Crystal, Space group, Theory, Average volume per atom [Å^3/atom], measured
VNbN₂, No. 174, PET-MAD-S 1.6 (machine-learned potential), 10.5, -
SnHfS₄, No. 74, r2SCAN meta-GGA, 23.5, -
diamond-cubic Ge, Fd-3m, GGA-PBEsol, 23.0, "volume = 22.63 Å³/atom (298 K, diffraction)"
MgSrSeTe, No. 160, MACE-MPA-0 (machine-learned potential), 28.7, -
Ga₃InAs₃Sb, No. 8, DFT-LDA, 25.2, -
Ga₃P₂N, No. 9, PBEsol+D3, 16.7, -
cubic perovskite PbCsBr₃, -, r2SCAN meta-GGA, 41.8, volume = 40.45 Å³/atom (diffraction)
SnCSi22, P1, r2SCAN meta-GGA, 19.5, -
PtCoGeSi, No. 26, GGA-PBEsol, 13.8, -
Co2ZrSi2, I4/mmm, GGA-PBE, 13.7, -
rock-salt NaF, Fm-3m, PET-OMat-S+D3(BJ) (machine-learned potential), 12.3, "volume = 12.44 Å³/atom (303 K, diffraction)"
Bi₄SSeTe₄, No. 12, MACE-MPA-0+D3(BJ) (machine-learned potential), 31.5, -
ordered AlAs₀.₂Sb₀.₈, No. 160, PET-OMat-S (machine-learned potential), 28.9, -
ThS₃, No. 11, MACE-MPA-0+D3(BJ) (machine-learned potential), 24.3, -
ordered Sn₀.₅Ge₀.₅N, No. 46, MACE-MPA-0 (machine-learned potential), 14.3, -
InSe, No. 160, PBE+D3(BJ), 29.0, -